Computed values

| Formula | Symmetry | Case | Method | Volume [Å³ per atom] | measured |
|---|---|---|---|---|---|
| ZnSe (zinc selenide) | Fm$\bar{3}$m, #225 | (001) in-plane biaxial strain of +3% | PBEsol | 19.0 | unstrained ZnSe (F-43m): volume 22.76 Å³/atom (diffraction) |